Benchmark for spinel MgCr2S4

Lattice constant a
- calculated, r²SCAN: 10.17 Å
- lab: 10.143 Å (powder)